ZnZr₆N₃ in P2₁/m, No. 11 by r2SCAN => volume 16.0 Å³/atom
TlOH·H₂O in P2₁/c, No. 14 by rev-vdW-DF2 => volume 11.7 Å³/atom
Ba2La2MgTiO8 in Cmmm by HSE06 => volume 14.4 Å³/atom
hafnium germanate in I4₁/a, No. 88 by r2SCAN => volume 10.3 Å³/atom [experiment: volume 10.34 Å³/atom (diffraction)]
TlCr3S5 in C2/m by r2SCAN => volume 19.2 Å³/atom
LaCoSi₃ in I4mm, No. 107 by r2SCAN => volume 16.7 Å³/atom
C4H12NBr in P4/nmm by r2SCAN+rVV10 => volume 8.5 Å³/atom [experiment: volume 8.89 Å³/atom (150 K, diffraction)]
RbAg₂I₃ in Cmcm, No. 63 by r2SCAN+rVV10 => volume 37.7 Å³/atom
SrMg₄Au in Pmma, No. 51 by r2SCAN => volume 25.4 Å³/atom
RhRuO₄ in Cmmm, No. 65 by r2SCAN => volume 10.4 Å³/atom
ScMgNb in P4/nmm, No. 129 by r2SCAN => volume 21.7 Å³/atom
LaHgGa in P63mc by r2SCAN => volume 25.3 Å³/atom
LuY(PO4)2 in I-4m2 by r2SCAN => volume 11.7 Å³/atom
V₂OF₅ in P1, No. 1 by HSE06 => volume 13.4 Å³/atom
CdAlSbTe in R3m, No. 160 by r2SCAN => volume 33.1 Å³/atom
BeSnP₂ in I4̄2d, No. 122 by r2SCAN => volume 19.9 Å³/atom